At the AM05 level, YScAu2Cd2 (P4/mmm) ((110) plane strained biaxially by +3%, remaining dimensions unchanged) shows a DOS within ~0.2 eV of E_F of 0.530 states/eV per atom.
At the r2SCAN level, Al2SeS (P21/m) (on the lattice of Ga2SeS) shows a computed smallest direct gap of 2.224 eV.
At the r2SCAN level, Ruddlesden-Popper Sr2SnO4 (I4/mmm) (uniaxial [110] strain of -2%) shows a volume per atom of 14.8 Å³/atom.
According to PET-OMat-S (machine-learned potential), Ni5Al2In (Cmmm) has a heat of formation of -0.36 eV per atom.
At the PBEsol+SOC level, bcc Fe (Im-3m) (moments aligned ↑↑↓) shows a DOS within ~0.4 eV of E_F of 1.282 states/eV per atom, a maximum site-projected spin moment of 2.015 μ_B, a magnitude of the largest atomic orbital magnetic moment of 0.057 μ_B and an energy referenced to the calculation started from parallel spins of 121.1 meV per Fe atom. Measurements on Fe (bcc, Im-3m) find an ordered moment of 2.2 μB (for Fe, 0 K, neutron diffraction).
According to PBEsol, Ta2Ir5Fe (Amm2) (remark: doubtful) has a maximum site-projected spin moment of 0.793 μ_B.
According to LDA, Sr (Im-3m) (+1.5% (111) biaxial strain) has a DOS within ~0.2 eV of E_F of 1.020 states/eV per atom, a ⟨v_F⟩ of 3.141 10⁵ m/s, a strain energy of 2.376 meV per atom and an average in-plane stress (tensile positive) of 0.539 GPa.
According to PBEsol+SOC, D019 MoCo3 (+0.5% (0001) biaxial strain) has a magnetization M of 0.21 μB/atom.
At the rVV10 level, C6H8Cl6Cu2N4 (P-1) (-2.4% biaxial strain in the (001) plane, other dimensions held) (remark: not the ground state) shows a computed band-gap energy of 0.18 eV.
According to PBEsol+DMFT, MgTiZnGa (Pmmm) has a maximum PM-phase persistent d-shell moment of 0.286 μ_B, a highest instantaneous on-site magnetic moment of the d electrons of 1.743 μ_B and a quasiparticle mass enhancement 1/Z of 1.277.
At the HSE06 level, Ca2UCdO6 (Fm-3m) shows a computed band-gap energy of 3.60 eV.
According to optPBE-vdW, Li4H16Sb3PC4O12 (P1) (remark: doubtful: it includes the strain energy of another functional's geometry) has a heat of formation of -1.00 eV per atom.
According to PBEsol, Zr2Ti2S7Se (Cm) has a volume per atom of 21.0 Å³/atom.
According to r2SCAN, Sr3GeO (Pnma) (-1.2% uniaxial strain along [010]) has a cell length a of 7.178 Å, a lattice parameter b of 10.00 Å, a lattice constant c of 7.164 Å, a crystal density of 4.538 g cm⁻³, an average nearest-neighbor distance ⟨d_NN⟩ of 2.681 Å and a minimum distance from Sr to its nearest neighbors of 2.540 Å. When Sr3GeO (Pnma) is measured, a = 7.15, b = 10.1, c = 7.13 Å (X-ray diffraction, on the paper's own axes).
At the PET-OMat-S (machine-learned potential) level, BaYPdNiO5 (P4mm) (remark: without LO-TO splitting) shows a highest optical phonon frequency at Γ of 559 cm^-1.
At the PBEsol level, Pb4ZnSeTe4 (R3m) shows a heat of formation of -0.21 eV per atom.
At the SCAN+rVV10 level, CuInSi2O6 (R3) (remark: doubtful: it includes the strain energy of another functional's geometry) shows a heat of formation of -2.26 eV per atom.
At the EAM (force field) level, Ni4Au5 (I4/mmm) shows a lowest ω_opt(Γ) (< 0 if imaginary) of 67.21 cm^-1.
At the B1WC level, SnAs4Se7 (P-3m1) (uniaxial [11-20] strain of +1.2%) shows a computed smallest direct gap of 0.785 eV.
At the HSE06 level, ordered Ga0.2Al0.8N (I-4) (uniaxial [110] strain of +3%) shows a computed smallest direct gap of 4.776 eV.
According to rVV10, GaAlB2P4 (P3m1) has an electron effective mass m* of 0.41 m_0.
At the r2SCAN level, α-quartz SiO2 (P3221) shows a lowest ω_opt(Γ) (< 0 if imaginary) of 129.8 cm^-1, an average ε_∞ of 2.384, a n_avg (long-wavelength limit, mean over directions) of 1.544 and a birefringence (n_e − n_o) of 0.009. Experimentally, it has an electronic permittivity of 2.4 (α-quartz), a refractive index of 1.544 (quartz, optical frequencies) and a size of the birefringence of 0.009 (quartz, amethyst quartz).
According to r2SCAN, La2MnPd3P4 (P-4m2) (remark: not the ground state) has a magnetization M of 0.43 μB/atom.
At the BLYP level, PdPtNi6 (P-6m2) (nonmagnetic calculation) (remark: doubtful: it includes the strain energy of another functional's geometry) shows an energy with respect to the ferromagnetically initialized state of 73.39 meV per Ni atom.
At the r2SCAN level, Ga2Al2NSb3 (C2) shows a ⟨d_NN⟩ (N site, 4-fold coordination) of 1.984 Å.
At the PET-OMAD-S (machine-learned potential) level, Hg2Zn3S5 (R3m) (-1% uniaxial strain along [1-100]) shows a strain energy of 0.404 meV per atom and a uniaxial stress (+ tensile, − compressive) of -0.614 GPa.
According to r2SCAN, Co2AgRu4 (Imm2) has a DOS within ~0.2 eV of E_F of 0.952 states/eV per atom, a spin polarisation of the electronic states near the Fermi level of -20.62 % and a maximum site-projected spin moment of 1.906 μ_B.
At the SevenNet-l3i5 (machine-learned potential) level, Mo2Fe3Ni4 (C2/m) shows a volume per atom of 12.0 Å³/atom.
At the HSE06+D3(BJ) level, ordered Zr0.25Ti0.75Se2 (R-3m) shows a lowest ω_opt(Γ) (< 0 if imaginary) of -123.9 cm^-1.
At the MACE-MPA-0 (machine-learned potential) level, MgScTi4Ni6 (I4/mmm) (uniaxial [110] strain of -2.4%) shows a strain energy of 1.886 meV per atom and a uniaxial stress (+ tensile, − compressive) of -1.742 GPa.
At the PBEsol level, CrPt3 (P63/mmc) (AFM ↑↓↑↓) shows a magnetization M of 0.00 μB/atom. Experiment gives CrPt3 (Cu3Au type, Pm-3m) a saturation moment per atom of 0.545 μB (0 K, ordered state).
According to HSE06, TiNb2Mo4 (R3m) has a heat of formation of 0.32 eV per atom.